PBE run on La2O2Se [P-3m1] finished: calculated band gap = 2.47 eV
PBEsol run on ordered In0.75Ga0.25Se0.75S0.25, 2D form finished: electron effective mass = 0.21 m_e
PET-OMat-S (machine-learned potential) run on Cu3Te2 [P4mm, no. 99], +3% biaxial strain in the (001) plane finished: energy relative to the unstrained cell = 8.793 meV/atom, mean in-plane stress, positive in tension = 2.288 GPa
PBE run on Nowotny–Juza lithium zinc nitride finished: elastic constant C44 = 67.17 GPa, Poisson's ratio (Hill average) = 0.204, longitudinal speed of sound in a polycrystal = 6.855 km/s, transverse speed of sound in a polycrystal = 4.178 km/s, elastic Debye temperature = 638.6 K
HSE06@PBE run on M'-YTaO4 [P2/c], started as P2/c finished: calculated smallest direct gap = 6.372 eV [observed: YTaO4 (C2/c): optical gap 5.0 eV (single crystal, absorption edge from Tauc plots of polarized transmittance)]
rev-vdW-DF2 run on BN, sheet, +3% biaxial strain in its plane finished: electron affinity = 1.73 eV
r2SCAN+D4 run on NiAs-type BaO [P63/mmc], -2.4% uniaxial strain along [1-100] (remark: doubtful) finished: electron effective mass = 0.54 m_e [observed: unstrained BaO (phase not stated): electron mass 0.86 m_e (500 to 700 K, polaron, Hall mobility)]
PBE run on MoRuSi [F-43m, no. 216] (remark: doubtful) finished: density of states within about 0.2 eV of the Fermi level = 0.129 states/eV per atom
PET-OMAD-S (machine-learned potential) run on C15 MgZn2, -2% biaxial strain in the (001) plane finished: volume = 15.6 Å³/atom [observed: unstrained MgZn2 (P63/mmc): volume 16.23 Å³/atom (diffraction)]
GFN1-xTB (tight binding) run on ordered Si0.5Ge0.5 [P6_3/mmc, no. 194] finished: bulk modulus = 104 GPa
PBEsol run on ordered Sc2Se1.5Te1.5 [Pm, no. 6] finished: density of states within about 0.4 eV of the Fermi level = 0.126 states/eV per atom
PBEsol run on ordered Mg0.8Zn0.2O [I4/m, no. 87], +2% biaxial strain in the (001) plane (remark: doubtful) finished: hole mass (harmonic mean over directions) = 2.362 m_e
PBE run on AgGaB4C4 [P2/m, no. 10] finished: formation energy = 0.19 eV/atom
PET-OMat-S (machine-learned potential) run on rock-salt vanadium monocarbide finished: formation energy = -0.48 eV/atom [observed: formation enthalpy -24.35 kcal/mol (298 K, sample of questionable purity and stoichiometry, combustion calorimetry)]
PET-OMAD-S (machine-learned potential) run on 6H-carborundum [P6_3mc, no. 186], started as P63mc finished: volume = 10.3 Å³/atom [observed: volume 10.36 Å³/atom (6-layer polytype, diffraction)]
PBE run on ceria (CeO2) [Fm-3m], -1% uniaxial strain along [110] finished: density = 7.005 g/cm³, mean distance to the nearest neighbour = 2.355 Å, shortest distance from O to its first shell of neighbours = 2.355 Å, longest distance from O to its first shell of neighbours = 2.378 Å, mean transverse strain = 0.359 % [observed: unstrained CeO2 (Fm-3m): density 7132 kg/m³, or 7.132 g/cm³ (296 K)]
LDA run on cadmium(II) sulfide [P6_3mc, no. 186], +3.6% shear strain between [11-20] and [1-100] finished: hole mass (harmonic mean over directions) = 0.235 m_e [observed: unstrained CdS (wurtzite, P63mc): hole mass 0.8 m_e]
HSE06@PBE run on yttrium oxyselenide [P-3m1, no. 164], +1% uniaxial strain along [0001] finished: calculated band gap = 3.12 eV
PBE+D3(BJ) run on ordered BiSbS1.5Te1.5 [Cm, no. 8], -1% biaxial strain in the (010) plane finished: longest distance from Sb to its first shell of neighbours = 2.727 Å, strain normal to the (010) plane = 0.637 %
TPSS run on VFe2Be [Fm-3m, no. 225], on the lattice of VFe2Al (remark: doubtful) finished: density of states within about 0.2 eV of the Fermi level = 0.809 states/eV per atom, mean Fermi velocity = 2.114 10⁵ m/s, spin polarisation near the Fermi level = -84.78 %, largest spin moment on one atom = 0.748 μB
r2SCAN run on B2 MgPd (remark: doubtful) finished: mean Fermi velocity = 6.387 10⁵ m/s
PBEsol run on lanthanum(III) oxide [P6/mmm, no. 191], started as P-62m finished: static dielectric constant = 20.1 [observed: La2O3 (P-3m1): static permittivity 30 (approximate value)]
PET-OMat-S (machine-learned potential) run on Zr2Si3C3Sn2 [R3m, no. 160] (remark: without LO-TO splitting) finished: highest zone-center phonon = 858 cm-1
PBEsol run on Sc2GaAl3N6 [Cm, no. 8] finished: electron effective mass = 0.29 m_e